LaNiPdAs2 (I-4m2, no. 119), +1.5% biaxial strain in the (110) plane, other dimensions held
functional: DFT (PBEsol)
remark: without LO-TO splitting
maximum zone-center phonon frequency (no LO-TO splitting): 224 1/cm

anti-CdI2-type Ti2O (P-3m1), -2% uniaxial strain along [1-100]
functional: DFT (r2SCAN)
remark: without LO-TO splitting
maximum zone-center phonon frequency (no LO-TO splitting): 505 1/cm

AgTlSnCl5F (P1, no. 1)
functional: rVV10
remark: without LO-TO splitting
maximum zone-center phonon frequency (no LO-TO splitting): 444 1/cm

tetragonal germanium dioxide, -1% uniaxial strain along [110]
functional: DFT (PBEsol)
remark: without LO-TO splitting
maximum zone-center phonon frequency (no LO-TO splitting): 829 1/cm
experiment: unstrained GeO2 (rutile-type, P42/mnm): highest zone-centre phonon = 873 cm⁻¹ (300 K, micro-Raman spectroscopy)

Ba2IrNi (R3m, no. 160)
functional: rVV10
remark: without LO-TO splitting
maximum zone-center phonon frequency (no LO-TO splitting): 209 1/cm

TiNiSi4 (P4/mmm, no. 123)
functional: SevenNet-0 (machine-learned potential)
remark: without LO-TO splitting
maximum zone-center phonon frequency (no LO-TO splitting): 353 1/cm

ordered KNa0.5Li0.5Te (P-4m2, no. 115)
functional: PET-MAD-S 1.6 (machine-learned potential)
remark: without LO-TO splitting
maximum zone-center phonon frequency (no LO-TO splitting): 263 1/cm

Si2Te3 (silicon telluride) (R-3m, no. 166), on the lattice of Ge2Te3
functional: rVV10
remark: without LO-TO splitting
maximum zone-center phonon frequency (no LO-TO splitting): 276 1/cm

SrLu2S2H4 (I4/mmm, no. 139), +0.5% uniaxial strain along [100]
functional: DFT (PBEsol)
remark: without LO-TO splitting
maximum zone-center phonon frequency (no LO-TO splitting): 1097 1/cm

Sr2LaNbO6 (R-3)
functional: MACE-MPA-0+D3(BJ) (machine-learned potential)
remark: without LO-TO splitting
maximum zone-center phonon frequency (no LO-TO splitting): 733 1/cm

W2Co3Al (Cmmm, no. 65), -1.2% biaxial strain in the (001) plane
functional: hybrid DFT (HSE06)
remark: without LO-TO splitting
maximum zone-center phonon frequency (no LO-TO splitting): 469 1/cm

ordered Sc2CS0.5Se0.5 (P-6m2, no. 187)
functional: PET-OMAD-S (machine-learned potential)
remark: without LO-TO splitting
maximum zone-center phonon frequency (no LO-TO splitting): 567 1/cm

BaSe3 (barium triselenide) (C2/m, no. 12)
functional: PET-OMat-S+D3(BJ) (machine-learned potential)
remark: without LO-TO splitting
maximum zone-center phonon frequency (no LO-TO splitting): 174 1/cm

BaSiP2O8 (C2/m, no. 12)
functional: r²SCAN+D4
remark: without LO-TO splitting
maximum zone-center phonon frequency (no LO-TO splitting): 1218 1/cm

L12 VRh3, +2.4% uniaxial strain along [001]
functional: DFT (r2SCAN)
remark: without LO-TO splitting
maximum zone-center phonon frequency (no LO-TO splitting): 230 1/cm

MnFe2Al3 (P4/mmm, no. 123)
functional: PET-OMat-S (machine-learned potential)
remark: without LO-TO splitting
maximum zone-center phonon frequency (no LO-TO splitting): 342 1/cm

EuMg2Au (Cmcm)
functional: MACE-MPA-0 (machine-learned potential)
remark: without LO-TO splitting
maximum zone-center phonon frequency (no LO-TO splitting): 223 1/cm

Ca3Ta2O8 (R-3m)
functional: hybrid DFT (HSE06)
remark: without LO-TO splitting
maximum zone-center phonon frequency (no LO-TO splitting): 933 1/cm

NbMoSSe3 (P3m1)
functional: GFN1-xTB (tight binding)
remark: doubtful: it relaxed to a cell whose proportions differ from the given one's by over 8%; without LO-TO splitting
maximum zone-center phonon frequency (no LO-TO splitting): 320 1/cm

SrPtAl3 (I4mm, no. 107)
functional: PET-OMAD-S (machine-learned potential)
remark: without LO-TO splitting
maximum zone-center phonon frequency (no LO-TO splitting): 315 1/cm

ScGaAlN3 (I4mm, no. 107)
functional: PET-OMat-S (machine-learned potential)
remark: without LO-TO splitting
maximum zone-center phonon frequency (no LO-TO splitting): 699 1/cm

ordered Zr0.5Ti0.5Te2 (P2/m, no. 10), -3% uniaxial strain along [001], other dimensions held
functional: r²SCAN+D3(BJ)
remark: without LO-TO splitting
maximum zone-center phonon frequency (no LO-TO splitting): 254 1/cm

BaAl2S4 (I422)
functional: HISS
remark: without LO-TO splitting
maximum zone-center phonon frequency (no LO-TO splitting): 531 1/cm

ordered Cs0.5K0.5MgSb0.25As0.75 (I4mm, no. 107)
functional: PET-OMAD-S (machine-learned potential)
remark: without LO-TO splitting
maximum zone-center phonon frequency (no LO-TO splitting): 300 1/cm

Pb2Cd2S3Se (R-3m), +2.4% shear strain between [1-100] and [0001]
functional: DFT (r2SCAN)
remark: without LO-TO splitting
maximum zone-center phonon frequency (no LO-TO splitting): 252 1/cm

RbAlTe2 (C2/c), on the lattice of CsAlTe2
functional: DFT (PBEsol)
remark: without LO-TO splitting
maximum zone-center phonon frequency (no LO-TO splitting): 350 1/cm

Ti3S4Se2 (P3m1, no. 156), on the lattice of Ge3S4Se2
functional: rVV10
remark: without LO-TO splitting
maximum zone-center phonon frequency (no LO-TO splitting): 339 1/cm

CoAsS (Pmn21), +1.2% shear strain between [010] and [001]
functional: CHGNet 0.3.0 (machine-learned potential)
remark: without LO-TO splitting
maximum zone-center phonon frequency (no LO-TO splitting): 247 1/cm

RhLiCu4 (F-43m, no. 216)
functional: hybrid DFT (HSE06)
remark: without LO-TO splitting
maximum zone-center phonon frequency (no LO-TO splitting): 361 1/cm

MoP (molybdenum phosphide) (P63/mmc, no. 194)
functional: DFT (r2SCAN)
remark: without LO-TO splitting
maximum zone-center phonon frequency (no LO-TO splitting): 449 1/cm
experiment: MoP (P-6m2): highest zone-centre phonon = 409 cm⁻¹ (single crystal, Raman at room temperature)

15R-silicon carbide, +1.6% uniaxial strain along [11-20], other dimensions held
functional: Tersoff (force field)
remark: without LO-TO splitting
maximum zone-center phonon frequency (no LO-TO splitting): 962 1/cm
experiment: unstrained SiC (15R, R3m): highest zone-centre phonon = 965 cm⁻¹ (Raman)

AlB2P2As (I-4m2, no. 119), +1.5% biaxial strain in the (100) plane
functional: DFT (r2SCAN)
remark: without LO-TO splitting
maximum zone-center phonon frequency (no LO-TO splitting): 687 1/cm